| Compound | Symmetry | Case | observed | Theory | Remark | Result |
|---|---|---|---|---|---|---|
| RbLuS2 (rubidium lutetium sulfide) | P63/mmc, hexagonal | on the lattice of RbScS2 | - | DFT (r2SCAN) | - | calculated smallest direct gap 3.252 eV |
| Rh-Zn-Al compound Rh2ZnAl | Fm-3m, cubic | +2% uniaxial strain along [001] | - | DFT (r2SCAN) | - | lowest optical phonon at the zone centre (negative if imaginary) 189.9 cm⁻¹ |
| Ti-Mo-W-Al compound TiMoWAl | P4mm, tetragonal | - | - | BEEF-vdW | - | density of states within about 0.2 eV of the Fermi level 0.584 states/eV per atom; mean Fermi velocity 2.792 10⁵ m/s |
| Sr3Ca3SnS8 | R-3m | - | - | OFR2 | - | hole mass (harmonic mean over directions) 0.616 m_e |
| Ca2VO3 (calcium vanadium oxide) | C2/m, monoclinic | - | - | DFT (r2SCAN) | doubtful | hole mass (harmonic mean over directions) 7.625 m_e |
| D022 Pt3V | I4/mmm, tetragonal | - | Pt3V (phase not stated): ordered moment 1 μB (for V, 1.7 K, atomically ordered) | r²SCAN+D3(BJ) | - | density of states within about 0.2 eV of the Fermi level 0.747 states/eV per atom; mean Fermi velocity 4.043 10⁵ m/s; spin polarisation near the Fermi level 41.24 %; largest spin moment on one atom 1.274 μB |
| AsGa3InN3 | P3m1, trigonal | - | - | MACE-MPA-0 (machine-learned potential) | - | volume 17.0 Å³/atom |
| Br4Cs2F2GeSn | Pm, monoclinic | - | - | DFT (PBEsol) | doubtful: two programs disagree under PBEsol | highest zone-centre vibration of the computed cell 486.6 cm⁻¹ |
| zinc-blende BP | F-43m, cubic | -1% biaxial strain in the (110) plane | BP (F-43m): smallest direct gap 4.25 eV (film, photo- and electroreflectance) | BLYP | - | calculated smallest direct gap 3.393 eV |
| KRhSe2 (potassium rhodium selenide) | R-3m, rhombohedral | - | - | DFT (r2SCAN) | - | volume 22.9 Å³/atom |
| Al2GaAs3 (aluminum gallium arsenide) | R3, rhombohedral | - | - | optB88-vdW | - | hole mass (harmonic mean over directions) 0.181 m_e |
| Zn2ZrO4 (zinc zirconium oxide) | Fd-3m, cubic | - | - | PET-MAD-S 1.6 (machine-learned potential) | - | volume 11.7 Å³/atom |
| KRbAg2O4 (potassium rubidium silver oxide) | Amm2, orthorhombic | at 7.5 GPa | - | AM05 | - | volume 15.8 Å³/atom |
| Cs2Li2SnO4 (cesium lithium tin oxide) | C2/m, monoclinic | - | - | DFT (PBEsol) | - | lowest optical phonon at the zone centre (negative if imaginary) 52.17 cm⁻¹; mean electronic relative permittivity 4.138; long-wavelength refractive index (mean over directions) 2.034 |
| AgAuGeSe4Zn | I-4, tetragonal | - | - | N12-SX | - | calculated band gap 0.62 eV |
| AuIn2SbTe2 | I-4m2, tetragonal | - | - | TM | - | formation energy -0.06 eV/atom |
| TiZr3O8 (titanium zirconium oxide) | I-42m, tetragonal | - | - | hybrid DFT (HSE06) | - | calculated smallest direct gap 5.203 eV |
| In4NPSb2 | Amm2, orthorhombic | - | - | hybrid DFT (HSE06) | - | volume 26.9 Å³/atom |
| Au-In compound AuIn | P21/m, monoclinic | - | - | hybrid DFT (HSE06) | - | density of states within about 0.2 eV of the Fermi level 0.252 states/eV per atom; mean Fermi velocity 12.42 10⁵ m/s |
| LuAlSi (lutetium aluminum silicide) | Cmcm, orthorhombic | - | - | DFT (PBEsol) | - | formation energy -0.64 eV/atom |
| double perovskite AlO6Sr2Ta | - | - | - | MACE-MPA-0 (machine-learned potential) | - | volume 12.1 Å³/atom |
| WMoS4 (tungsten molybdenum sulfide) | P-6m2, hexagonal | -1% uniaxial strain along [11-20] | - | r²SCAN+rVV10 | - | volume 18.0 Å³/atom |
| NaZnSeH | R-3m | -1.5% biaxial strain in the (11-20) plane | - | DFT (PBEsol) | - | energy relative to the unstrained cell 1.697 meV/atom; mean in-plane stress, positive in tension -1.023 GPa |
| Sr-Ni-Zn-Al compound SrNi3ZnAl | P2/m, monoclinic | - | - | r²SCAN+SOC | - | density of states within about 0.2 eV of the Fermi level 0.552 states/eV per atom |